Computed values

Formula; Space group; Method; Result; experiment
LaLuNb2O8; Cm; DFT-r2SCAN; "density 6.503 g/cm³; mean distance to the nearest neighbour 1.993 Å; lattice constant a 14.93 Å; lattice constant b 3.890 Å; lattice constant c 5.522 Å; β of the conventional cell 91.84 °"; -
1T-NiTe2; P-3m1; r²SCAN+rVV10; "density 7.671 g/cm³; mean distance to the nearest neighbour 2.574 Å; lattice constant a 3.845 Å; lattice constant c 5.307 Å; mean distance from the Te site to its 3 nearest neighbours 2.574 Å"; density = 7.575 g/cm³ (hexagonal, 300 K), a = 3.855, c = 5.267 Å (295 K, powder X-ray diffraction)